{"formula": "lanthanum zirconate (La2Zr2O7)", "sg": "Fd-3m", "xc": "HSEsol", "a-axis length [Å]": 10.706, "experiment": "a = 10.774 Å (pyrochlore, powder XRD)"}
{"formula": "AuTeI", "sg": "P21/c", "xc": "DFT-PBE", "ΔEf [eV/atom]": -0.14}
{"formula": "CeNi2Al3", "sg": "P6/mmm", "xc": "r2SCAN+D4", "remark": "in its own antiferromagnetic order", "magnetization M [Bohr magnetons per atom]": 0.00}
{"formula": "strontianite (strontium carbonate)", "xc": "HSEsol", "calculated Eg^dir [eV]": 6.43}
{"formula": "RbCu2VS4", "sg": "Ama2", "xc": "PBE0", "calculated bandgap [eV]": 2.92, "experiment": "band gap = 1.45 eV (optical measurement)"}
{"formula": "sulvanite Cu3VS4", "sg": "P-43m", "xc": "revPBE", "remark": "the highest polar mode's", "long-wavelength transverse optical (TO) phonon frequency [1/cm]": 431}
{"formula": "GdCd4O(BO3)3", "sg": "Cm", "xc": "r2SCAN+rVV10", "calculated bandgap [eV]": 2.62}
{"formula": "n = 2 Ruddlesden–Popper Sr3Ti2O7", "xc": "revTPSS", "average volume per atom [Å³/atom]": 13.0, "experiment": "volume = 12.92 Å³/atom (diffraction)"}
{"formula": "In2BP3O12", "sg": "P63/m", "xc": "DFT (r2SCAN)", "calculated Eg^dir [eV]": 4.85}
{"formula": "K2Sn2S5", "sg": "C2/c", "xc": "revPBE+D3", "a-axis length [Å]": 10.947, "b lattice parameter [Å]": 7.680, "lattice constant c [Å]": 11.614, "crystallographic angle β [degrees]": 107.77}
{"formula": "columbite nickel niobate", "xc": "PBE+U", "average volume per atom [Å³/atom]": 11.6, "experiment": "volume = 11.09 Å³/atom (diffraction)"}
{"formula": "tetragonal trinickel phosphide", "xc": "B3LYP", "μ_spin(Ni) [μB]": 0.00}